First-principles data

3R-TaS2, -3% [0001] uniaxial strain, lateral dimensions fixed by HSE06+D3(BJ) => calculated band gap 0.00 eV
InGaBi2 (P3m1) by PET-OMAD-S (machine-learned potential) => formation energy 0.07 eV/atom
Pb2GeSiSe8 (C2/m) by DFT-PBEsol => formation energy -0.16 eV/atom
CdVO3 (Cmcm) by PET-OMat-S (machine-learned potential) => volume 16.9 Å³/atom; vs measured: CdVO3 (Pnma): volume 13.39 Å³/atom (diffraction)